Calculated properties

UCo2Si2 in Fmmm, +1% biaxial strain in the (001) plane; DFT-PBEsol; net spin moment: 0.16 μB per atom
NaAu3MnTe4 in P-43m; r2SCAN+SOC; net spin moment: 0.38 μB per atom
DyCuOSe in P4/nmm; mBEEF; net spin moment: 1.24 μB per atom
NbMoRuCo in F-43m, -2.4% uniaxial strain along [111]; DFT (r2SCAN); net spin moment: 0.73 μB per atom
SrMnAs2 in I4/mmm, at 1.5 GPa; DFT-PBEsol; net spin moment: 0.00 μB per atom
AgCo4 in I4/m, -3% biaxial strain in the (001) plane; DFT (LDA); net spin moment: 1.28 μB per atom
Co7Ni2Cu in P3m1, -3.6% uniaxial strain along [0001], other dimensions held; DFT-PBEsol; net spin moment: 1.20 μB per atom
TiLiAu in I4mm; DFT (r2SCAN) (remark: not the ground state); net spin moment: 0.32 μB per atom
Ti3VRu2Si4 in Amm2, +1.5% uniaxial strain along [010]; DFT-PBEsol; net spin moment: 0.00 μB per atom
Sr2FeTaO6 in Fm-3m; SCAN; net spin moment: 0.50 μB per atom
Sn2MnSe3S3 in Cm; rVV10; net spin moment: 0.33 μB per atom
DyIBr in P21/m; r2SCAN+D3(BJ); net spin moment: 1.43 μB per atom
MoCo4Ga3 in I4/mmm; mBEEF; net spin moment: 0.42 μB per atom
PuO in R-3m, +2.4% uniaxial strain along [1-100], other dimensions held; hybrid DFT (HSE06) (remark: doubtful: the cells may be in different spin or electronic states, so their differences needn't come from the stated change); net spin moment: 0.00 μB per atom
InGaCrAlO6 in R3, spins parallel; DFT-PBEsol; net spin moment: 0.30 μB per atom
MnCu2B4 in Immm; r2SCAN+rVV10; net spin moment: 0.44 μB per atom
SrCaFeGeO6 in F-43m, on the lattice of SrCaFeSnO6; LDA+U; net spin moment: 0.51 μB per atom
Fe3Sn in P63/mmc; DFT-PBEsol; net spin moment: 1.64 μB per atom [experimental value: net moment = 1.7 μB/atom (at 2 K, by SQUID magnetometry, on a single crystal)]
NiAu in Pm-3m, on the lattice of PdAu; TPSS (remark: doubtful); net spin moment: 0.19 μB per atom
Rb2FeO4 (rubidium ferrate(VI)) in Cmcm, spins alternating (001) planes; MS2; net spin moment: 0.00 μB per atom
VCd3 in Pm-3m, -1.5% uniaxial strain along [110]; AM05 (remark: not the ground state); net spin moment: 0.61 μB per atom
Ti6Fe2Co3Ir in I4mm, -1.5% biaxial strain in the (110) plane; DFT-PBEsol; net spin moment: 0.22 μB per atom
MgFePd6 in Fmm2; vdW-DF2; net spin moment: 0.54 μB per atom
CdMnSe2 in Cm, -0.8% biaxial strain in the (001) plane; DFT (r2SCAN); net spin moment: 0.00 μB per atom
MgMnCoPt in P-42m; hybrid DFT (HSE06); net spin moment: 1.51 μB per atom
ScAgCu2F8 in I-4, +3.6% biaxial strain in the (001) plane; DFT (LDA) (remark: doubtful); net spin moment: 0.00 μB per atom
ScHfIrCo in F-43m, +2% biaxial strain in the (110) plane, other dimensions held; DFT (LDA); net spin moment: 0.12 μB per atom
Ti6Co5Fe in Immm; DFT-PBEsol; net spin moment: 0.33 μB per atom
UMn4Al8 in I4/mmm; DFT-PBEsol (remark: doubtful); net spin moment: 0.41 μB per atom
Co2Pd7 in P-31m; SCAN+rVV10; net spin moment: 0.72 μB per atom
Hf2VS2Se4 in Cm; HSE06+D3(BJ); net spin moment: 0.15 μB per atom
VSn4S6Se4 in P3m1; HISS (remark: doubtful: the k-mesh, or the interpolation on it, may be too coarse); net spin moment: 0.09 μB per atom